DFT results

hybrid DFT (HSE06) gives La3TiO6 [Cmc2_1, orthorhombic] a computed VBM–CBM gap of 1.61 eV.
the study of a defect (r2SCAN+rVV10, against HSE06's band edges) predicts that Sn_Se in CdZn2Se3 [Cc, monoclinic] has a defect formation energy E_f (EF at midgap, most favorable chemical potentials) of 2.53 eV.
DFT (r2SCAN) predicts that an isolated Zn solute atom in ZrTi5C3 [C2/m, monoclinic] has a ΔH_sol(Zn) of 1.74 eV, a solution energy of Zn at the solubility limit of 2.45 eV and a change in crystal volume on incorporating a single zinc impurity of 15.2 Å3.
DFT (r2SCAN) predicts that the (1 1 -1) face of CdTiNb2O8 [P2, monoclinic] has a surface energy of 0.96 J/m2.
DFT (r2SCAN) predicts that the (11-21) surface of hexagonal WSi2 [P6222] has a surface energy of 2.05 J/m2.
derived from HSE06, and from the study of doping limits (r2SCAN+rVV10, against HSE06's band edges) predicts that Ga4SnSb2Te [I-42m, tetragonal] has a Fermi energy range ΔEF between the two doping limits of 0.21 eV.
rev-vdW-DF2 predicts that vulcanite copper monotelluride has an enthalpy of formation of -0.04 eV per atom. As measured, CuTe (Pmmn) has a formation enthalpy of -6 kcal/mol (298 K).
DFT (r2SCAN) predicts that the (2 1 2) face of Cu16Zn8SnGe7S32 [P-42m, tetragonal] (remark: may be polar) has a surface energy of 0.60 J/m2.
r2SCAN+rVV10 gives Cs3InF6 [Fm-3m, cubic] a magnetic moment of 0.00 μB per atom.
DFT (r2SCAN) gives cobalt distannide [I4/mcm, tetragonal] a crystal elongation from the Wulff construction of 1, a flatness of the equilibrium crystal shape of 1.053, a surface energy weighted by Wulff facet area fractions of 0.74 J/m2 and a formation energy E_f of 5 nm NPs of 0.220 eV per atom.
hybrid DFT (HSE06) gives maricite sodium iron phosphate a computed VBM–CBM gap of 4.08 eV.
DFT (r2SCAN) predicts that interstitial H in Gd6NiTe2 [P-62m] has a H–host binding energy for a single guest atom of 0.90 eV, a change in cell volume induced by one extra hydrogen atom of 1.5 Å3 and a ΔM_tot of the cell on adding one H atom of -0.68 μ_B.
r2SCAN+rVV10 gives Sc5SbAs2 [Pnma, orthorhombic] (remark: the magnetic order is undecided) a largest local moment of 0.19 μ_B, a saturation magnetisation μ_0M_s of 0.00 T, a magnitude of the spin polarisation P at the Fermi energy of 0.00 % and an energy change from FM to the most stable non-FM ordering of -3 meV per magnetic atom.
r2SCAN+U+rVV10 gives ZrGeO3 [R-3, rhombohedral] a compression modulus of 43 GPa.
r2SCAN+rVV10 gives the (0 1 0) face of Dy2AsSe [Pmmn, orthorhombic] a surface energy of 0.86 J/m2.
DFT (r2SCAN) gives the (0 1 0) face of Cu2CdGeTe3Se [Cm, monoclinic] (remark: on (010), next to Cu) a dissociation barrier of adsorbed H2 (r2SCAN) of 0.66 eV, a dissociative adsorption barrier of gas-phase H2 (r2SCAN) of 0.589 eV and a r2SCAN transition-state energy for H2 dissociation of 0.59 eV.
hybrid DFT (HSE06) gives tarbuttite (zinc hydroxyphosphate) a computed VBM–CBM gap of 5.42 eV.
DFT (r2SCAN) gives Cu5Al [C2/m, monoclinic] an enthalpy of formation of -0.13 eV per atom.
PBE0 predicts that Zr7GeV16O56 [R-3] has an enthalpy of formation of -2.74 eV per atom.
r2SCAN+rVV10 gives the (100) surface of MgIn2Te4 [I-4] (remark: about 0.7 eV less on a face of like energy) an electron affinity χ from a semilocal functional of 4.43 eV and a semilocal ionization energy of 6.12 eV.
G0W0 from r2SCAN gives Rb3Br2Cl [I4/mmm, tetragonal] a computed electronic energy gap Eg in the G0W0 approximation of 7.55 eV.
r2SCAN+D4 gives Bi2GeO5 [Cmc2_1, orthorhombic] a volume of 14.4 Å³ per atom. Measurements on Bi2GeO5 (Cmc21) find a volume of 14.46 Å³/atom (diffraction).
DFT (r2SCAN) gives the (10-10) surface of AcCu3 [P63/mmc] a surface energy of 0.89 J/m2.
the study of adsorption in HSE06+D4 (starting from r2SCAN+rVV10's structures) predicts that the (1 0 2) face of Ga4GeSb2Te [I-42m, tetragonal] has a CO adsorption energy (HSE06+D4) of -0.42 eV.